Calculated properties

Q: What does DFT-PBE give for HfSi$_{4}$C$_{5}$ in I$\bar{4}$, #82?
A: The directionally averaged hole effective mass (harmonic mean) is 1.270 mₑ.

Task: estimate the DFT-PBEsol result for η-AuSn$_{4}$ in Ccce, #68 (biaxially strained by +0.75% in the (010) plane).
Answer: density of states N(E) averaged over approximately E$_{F}$ ± 0.2 eV 0.452 states/eV per atom, total energy per atom referenced to zero strain 0.459 meV atom⁻¹ and avg. in-plane stress (+ = tension) 0.494 GPa

Q: What does PBE+D3(BJ) give for In2Ga2Se3Te in P3m1?
A: The V/N is 28.2 Å³ per atom.

Q: What does DFT-PBEsol give for Ca₂HfRuO₆ in C2/m, monoclinic?
A: The avg. NN distance at the Ca site (12 neighbors) is 2.788 Å.

Q: What does EAM (force field) give for NiCu$_{3}$Al in R3m, #160?
A: The compression modulus is 85 GPa.

Q: What does DFT-PBE give for CdHgSTe in P3m1 (+0.5% uniaxial strain along [0001])?
A: The a-axis lattice constant is 4.451 Å, the c is 7.322 Å, the calculated density is 6.248 g/cm^3, the mean nearest-neighbour distance is 2.650 Å, the shortest bond length from Cd to its first coordination sphere is 2.553 Å and the maximum first-shell Cd–neighbour separation r$_{max}$ is 2.806 Å.

Q: What does PET-OMAD-S (machine-learned potential) give for SnV$_{2}$CGe$_{2}$ in I$\bar{4}$m2, #119 (remark: doubtful: it relaxed to a cell whose proportions differ from the given one's by over 8%; without LO-TO splitting)?
A: The highest Γ-point phonon frequency is 737 1/cm.

Task: estimate the DFT-PBEsol result for AuCuSn$_{8}$ in C222, #21 (biaxially strained by +1% in the (001) plane).
Answer: density of states N(E) averaged over approximately E$_{F}$ ± 0.2 eV 0.460 states/eV per atom

Task: estimate the DFT-PBEsol result for GeSiN$_{2}$O in P2$_{1}$, #4 (-2% [010] uniaxial strain).
Answer: mean transverse strain ε$_{trans}$ 0.288 %

Q: What does WC give for cubic ZnS (+2% strain along [111], no Poisson relaxation)?
A: The total energy per atom referenced to zero strain is 3.329 meV atom⁻¹ and the uniaxial stress (tension positive) is 2.725 GPa.

Q: What does DFT-PBEsol give for rutile HfO$_{2}$ in P4$_{2}$/mnm, #136 (under biaxial strain of +1.6% in the (001) plane, other dimensions fixed)?
A: The lowest zone-center optical phonon frequency (negative if imaginary) is 95.15 1/cm, the one-third of the trace of the high-frequency dielectric tensor is 4.712, the static refractive index n(0) averaged over directions is 2.171 and the birefringence (n$_{e}$ − n$_{o}$) is 0.138.
Experiment gives unstrained HfO2 (phase not stated) an electronic permittivity of 4 (refractive index squared) and a refractive index of 2.08 (at 480 nm).

Q: What does DFT-PBEsol give for SnPb7 in Pmm2 (at 2 GPa)?
A: The density of states N(E) averaged over approximately E$_{F}$ ± 0.2 eV is 0.223 states/eV per atom.

Task: estimate the PBEsol+D3 result for Sb$_{2}$Te$_{3}$ in R$\bar{3}$m, #166 (biaxially strained by -1% in the (0001) plane).
Answer: V/N 30.2 Å³ per atom
Experiment gives unstrained Sb2Te3 (R-3m) a volume of 31.24 Å³/atom (diffraction).

Task: estimate the DFT-PBE result for NbNiSi4 in F222 (at 8 GPa).
Answer: maximum first-shell Si–neighbour separation r$_{max}$ 2.676 Å and dilatation ΔV/V -4.769 %

Q: What does DFT (LDA) give for HfZr$_{2}$TaSe$_{8}$ in P2/m, #10 (-3.6% [001] uniaxial strain)?
A: The density of states N(E) averaged over approximately E$_{F}$ ± 0.4 eV is 0.298 states/eV per atom.

Q: What does DFT (LDA) give for Hg$_{2}$ZnTe$_{3}$ in Imm2, #44 (remark: doubtful: it includes the strain energy of another functional's geometry)?
A: The heat of formation is -0.18 eV per atom.

Task: estimate the DFT-r2SCAN result for ZrAg in P4/mmm, #123.
Answer: isotropic aggregate V$_{P}$ 4.110 km s⁻¹, S-wave velocity of the polycrystalline material 1.771 km s⁻¹ and θ$_{D}$ from elastic constants 220.9 K

Task: estimate the GW (G0W0@PBEsol) result for Sr$_{2}$TiSnO$_{6}$ in P4mm, #99.
Answer: calculated band-gap energy 5.17 eV

Q: What does DFT-PBE give for GaAlNSb in Pmm2, #25?
A: The calculated density is 5.093 g/cm^3, the mean nearest-neighbour distance is 2.159 Å, the a-axis lattice constant is 3.295 Å, the b is 4.024 Å, the c is 5.716 Å and the avg. NN distance at the Sb site (4 neighbors) is 2.721 Å.

Q: What does DFT (LDA) give for sinoite (Si$_{2}$N$_{2}$O)?
A: The calculated band-gap energy is 5.12 eV.

Q: What does revPBE give for MgSnTe2 in P4/mmm?
A: The heat of formation is -0.51 eV per atom.

Task: estimate the DFT-PBEsol result for CdHfBi$_{2}$ in R$\bar{3}$m, #166 (fixed CdTiBi$_{2}$ cell).
Answer: mean nearest-neighbour distance 2.978 Å and avg. NN distance at the Hf site (6 neighbors) 2.952 Å

Task: estimate the DFT-PBEsol result for LiBiPb$_{2}$O$_{6}$ in R3, #146 (biaxially strained by -1% in the (0001) plane).
Answer: a-axis lattice constant 5.703 Å, c 14.71 Å, calculated density 8.732 g/cm^3, mean nearest-neighbour distance 2.169 Å, shortest bond length from O to its first coordination sphere 2.136 Å and maximum first-shell O–neighbour separation r$_{max}$ 2.355 Å

Q: What does rev-vdW-DF2 give for BaCdAsF in P4/nmm, #129 (+3% strain along [001], no Poisson relaxation)?
A: The directionally averaged hole effective mass (harmonic mean) is 0.346 mₑ, the total energy per atom referenced to zero strain is 3.694 meV atom⁻¹ and the uniaxial stress (tension positive) is 1.615 GPa.

Task: estimate the DFT-r2SCAN result for rock-salt BaTe in Fm-3m (-2.4% uniaxial strain along [001]).
Answer: total energy per atom referenced to zero strain 6.336 meV atom⁻¹ and uniaxial stress (tension positive) -1.986 GPa

Task: estimate the DFT-PBEsol result for GaB$_{2}$PAs$_{2}$ in P3m1, #156.
Answer: V/N 15.6 Å³ per atom

Task: estimate the PBE+D3(BJ) result for WPtS4 in P-6m2 (+2% biaxial strain in the (0001) plane).
Answer: out-of-plane strain normal to (0001) -1.363 %

Task: estimate the PBE0 result for AgCu$_{3}$O$_{2}$ in R$\bar{3}$m, #166.
Answer: calculated minimum direct energy gap 2.607 eV

Q: What does PET-OMat-S (machine-learned potential) give for Ba in I4/mmm, #139?
A: The V/N is 64.2 Å³ per atom.
When Ba (Im-3m) is measured, the volume is 62.50 Å³/atom (5 K, diffraction).

Q: What does DFT-PBEsol give for AgAuSn$_{8}$ in C222, #21 (remark: without LO-TO splitting)?
A: The highest Γ-point phonon frequency is 148 1/cm.

Task: estimate the HSE06@PBE result for Ga$_{2}$AlB$_{2}$N$_{5}$ in Imm2, #44 (biaxially strained by -3.6% in the (001) plane).
Answer: calculated minimum direct energy gap 4.430 eV

Q: What does DFT-PBE give for Nb$_{2}$VCo$_{6}$Ni$_{3}$ in P6$_{3}$mc, #186?
A: The net spin moment is 0.64 μB per atom.